- Sn2AsP [R3m]: HSE06 calculated electronic band gap 0.00 eV
- In2Tl2SeS3 [#164]: HSE06 calculated electronic band gap 1.07 eV [observed: In2Tl2SeS3 (alloy, C2/c): band gap = 2.16 eV (absorption edge from transmission and reflection)]
- PbI2 (plumbous iodide) [#12]: r²SCAN+rVV10 calculated electronic band gap 2.56 eV [observed: PbI2 (hexagonal, P-3m1): band gap = 2.3 eV (300 K, direct)]
- Ac2Al2I [R-3m]: r²SCAN+rVV10 calculated electronic band gap 0.00 eV
- AcLiSb2Se [#8]: r²SCAN+rVV10 calculated electronic band gap 0.00 eV
- PbZnB2O6 [#148]: HSE06 calculated electronic band gap 3.14 eV
- CsAsH2 [#38]: G0W0 with spin-orbit coupling calculated electronic band gap 3.38 eV
- ZnAuC3N3 [#39]: r²SCAN calculated electronic band gap 3.83 eV